DFT results

Crystal, Symmetry, System, Functional, Remark, Calculated lowest direct band-gap energy E_dir [eV], lab value
ordered SnS₁.₇₅Se₀.₂₅, Cm, "ε_[001] = -1%, uniaxial", PBE+D3(BJ), -, 1.101, -
Li₂TiWO₆, R3, -, HSE06, -, 4.249, -
ordered AlP₀.₅As₀.₅, P4̄m2, "ε_[110] = -1%, uniaxial", GW (G₀W₀@PBEsol), -, 2.019, -
AlB₂N₃, Fmm2, at a pressure of 2 GPa, GW (G₀W₀@PBE), -, 4.975, -
Mg₄As₂Te, P6̄m2, -, LDA, -, 0.827, -
Si₃GeSn₂, Imm2, "ε_[010] = +1%, uniaxial", LDA, doubtful: the gap is so narrow that the bands may be crossed or inverted, 0.176, -
α-LiAlO₂, R3̄m, -, PBEsol, -, 6.500, -
InCl3, -, sheet, PBE, -, 3.793, -
Sn2SiGeO8, Pmmm, +0.5% uniaxial strain along [100], r2SCAN+D3(BJ), -, 1.782, -
trigonal Te, P3121, +2% uniaxial strain along [1-100], PBE+D3(BJ), doubtful: the gap is so narrow that the bands may be crossed or inverted, 0.062, unstrained Te (P3121): band gap 0.34 eV (300 K)
NaAlH₄, I4₁/a, under biaxial strain of -1.5% in the (001) plane, WC, -, 4.600, -
HfGeO₄, P4̄m2, -, PBE0, -, 3.152, -
ordered Mg₀.₅Zn₀.₅S₀.₂₅Te₀.₇₅, Pm, "+1.6% equibiaxial strain in (001), other strain components zero", HSE06@PBE, -, 1.352, -
HfO2, P42/nmc, +2.4% uniaxial strain along [001], HSE06@PBE, -, 6.532, unstrained HfO2 (phase not stated): smallest direct gap 5.9 eV
AgZnBiS₄, I4̄, at a pressure of 0.5 GPa, HSE06, -, 0.848, -
ordered Sr₀.₅Ca₀.₅HfO₃, P4/mmm, -, HSE06@PBE, -, 5.691, -
rocksalt SrSe, Fm3̄m, at a pressure of 2 GPa, GW (G₀W₀@PBE), -, 4.100, "SrSe (NaCl type, Fm-3m) at ambient pressure: smallest direct gap 4.47 eV (single crystal, 2 K, direct gap at X point)"
Zr₆TiGeO₁₆, C2, under biaxial strain of -3.6% in the (001) plane, PBE, -, 3.583, -
ordered ZnS₀.₅Se₀.₅, P3m1, -, HSE06@PBE, -, 2.620, -
zircon-type ScPO₄, I4₁/amd, -, HSE06, -, 7.135, -
cubic perovskite YAlO₃, Pm3̄m, at a pressure of 20 GPa, HSE06@PBE, -, 5.469, -
ZnSnO₂, P4mm, -, r2SCAN+D3(BJ), -, 2.049, -
Si9Ge3N16, P1, -0.5% biaxial strain in the (100) plane, HSE06@PBE, -, 5.445, -
AlN, -, -, HSE06, -, 5.598, band gap 5.9 eV
Cs2Sr2Cl3Br3, P-4m2, -, PBE, -, 4.685, -
ordered MgS₀.₅Se₀.₅, P4/mmm, "+1.5% uniaxial deformation along [110], cell otherwise fixed", HSE06@PBE, -, 3.155, -
α-CsCl, Pm-3m, +0.5% biaxial strain in the (111) plane, PBE0@PBE, -, 7.426, unstrained CsCl (Pm-3m): band gap 8.2 eV
hafnon (HfSiO₄), -, "[110], [001] shear strain component = +1.5%", SCAN, -, 6.350, -
ordered Mg₀.₂₅Cd₀.₅Zn₀.₂₅O, Pm, "ε_[001] = +2%, uniaxial", HSE06@PBE, -, 2.005, -
ordered Cd₀.₂Mg₀.₈S₀.₂Se₀.₈, Imm2, -, r2SCAN+D3(BJ), -, 2.776, -
MgSc₂S₄ thiospinel, -, same cell size and shape as MgIn₂S₄, PBEsol, -, 1.513, "unstrained MgSc2S4 (Fd-3m): band gap 3.0 eV (powder, 300 K, optical)"
ilmenite MgSnO₃, -, at a pressure of 5 GPa, PBEsol, -, 3.099, -